DFT (LDA) gives TaMo2SnS8 (P-6m2) a calculated band-gap energy of 0.00 eV. HSEsol gives the (11-20) rhombohedral ordered YGa0.5In0.5N2 surface (R-3m, #166) (5.0 Å slab) a calculated band-gap energy of 0.76 eV. HSE06@PBE predicts that orthorhombic tridymite (silicon dioxide) (C222_1, #20) has a calculated band-gap energy of 7.46 eV. In experiments on SiO2 (phase not stated), the band gap is 9.0 eV (300 K). HSE06@PBE gives InAlO3 (Cm) a calculated band-gap energy of 3.62 eV. DFT (LDA) gives the (110) orthorhombic AlAs3Ga2 surface (Cmc2_1, #36) (11.8 Å slab) a calculated band-gap energy of 1.21 eV. HSE06@PBE predicts that a two-dimensional structure of rhombohedral ordered In0.5Ga0.5Se (R3m, #160) (2L) has a calculated band-gap energy of 1.69 eV. revTPSS predicts that orthorhombic AlIn2N3 (Imm2, #44) has a calculated band-gap energy of 0.46 eV. B3LYP predicts that germanium (Ge) has a calculated band-gap energy of 0.47 eV. DFT (LDA) gives the (010) orthorhombic ordered Sn0.5Si0.5O2 surface (P2_12_12, #18) (4.9 Å slab) a calculated band-gap energy of 2.94 eV. HSEsol predicts that the (11-20) trigonal ordered Hg0.5Zn0.5S surface (P3m1, #156) (5.9 Å slab) has a calculated band-gap energy of 2.78 eV. DFT-PBEsol gives the (110) surface of LiMg2Ga (Fm-3m) (4.6 Å film) a calculated band-gap energy of 0.00 eV. DFT (LDA) predicts that the (100) monoclinic GeSiSn surface (C2/m, #12) (H-capped slab of thickness 12.4 Å) has a calculated band-gap energy of 0.36 eV. DFT (LDA) gives Ga3As2P (I-4m2) a calculated band-gap energy of 0.70 eV. HSEsol gives ZnSnSb2 (I-42d) a calculated band-gap energy of 0.43 eV. Measurements on it find a band gap of 0.4 eV (chalcopyrite, 298 K). r²SCANh predicts that orthorhombic ordered Ga0.8Al0.2P0.2As0.8 (Imm2, #44) has a calculated band-gap energy of 1.96 eV. hybrid DFT (HSE06) predicts that the (11-20) surface of Cu2InScO4 (P-3m1) (8.1 Å film) has a calculated band-gap energy of 1.72 eV. PBE+D3(BJ) gives monoclinic S3Se3TaY (Pm, #6) a calculated band-gap energy of 0.00 eV. DFT-PBE gives the (110) cubic lanthanum oxyfluoride surface (F-43m, #216) (4.1 Å slab) a calculated band-gap energy of 3.98 eV. DFT (LDA) predicts that the (11-20) surface of CdZn3O4 (P3m1) (6.6 Å film) has a calculated band-gap energy of 1.10 eV. Measurements on CdZn3O4 (alloy, P63mc) find a band gap of 2.46 eV (film, near-band-edge luminescence). SCAN gives the (0001) β-silicon nitride surface (5.8 Å slab) a calculated band-gap energy of 2.65 eV. As measured, bulk Si3N4 (amorphous) has a band gap of 5.0 eV (stoichiometric). HSE06@PBE gives trigonal lutetium trifluoride (LuF3) (P-3m1, #164) a calculated band-gap energy of 9.91 eV. hybrid DFT (HSE06) predicts that In4As3Sb (I-42m) has a calculated band-gap energy of 0.34 eV. DFT-PBEsol predicts that the (110) orthorhombic Si4TaTi surface (F222, #22) (6.3 Å slab) has a calculated band-gap energy of 0.00 eV. DFT (r2SCAN) gives Pb2MoWO8 (I-4) a calculated band-gap energy of 3.21 eV.